Experimentally, GaAl3O6 (alloy, R-3c) has a band gap of 7.88 eV (film, XPS energy-loss onset). Calculations on GaAl3O6 [P2] with GGA-PBE yield a calculated Eg (direct) of 4.67 eV.
Calculations on triclinic PdPt2I6 [P-1, triclinic] with HSE yield a calculated Eg (direct) of 1.47 eV.
Calculations on tetragonal NaPdPS4 [I4/mcm, tetragonal] with HSE yield a calculated Eg (direct) of 2.54 eV.
With HSEsol, we obtain for monoclinic FrTaCl6 [C2/c, monoclinic] a calculated Eg (direct) of 4.09 eV, a calculated Eg^SOC of 3.98 eV, a theoretical density of 4.19 g cm⁻³ and a signed distance to the hull of all other phases (positive above) of -83 meV atom⁻¹.
Calculations on orthorhombic ZnMnGeO4 [Pnma, orthorhombic] with r2SCAN+U yield a calculated Eg (direct) of 1.84 eV.
Calculations on hexagonal LiPbLuF6 [P-6, hexagonal] with HSE yield a calculated Eg (direct) of 5.58 eV, a theoretical density of 7.16 g cm⁻³ and a signed distance to the hull of all other phases (positive above) of 86 meV atom⁻¹.
Calculations on AlPO4 [I-4] with HSE yield a calculated Eg (direct) of 7.66 eV.
Calculations on tetragonal LiLaTe2 [I41/amd, tetragonal] with HSE yield a calculated Eg (direct) of 1.84 eV.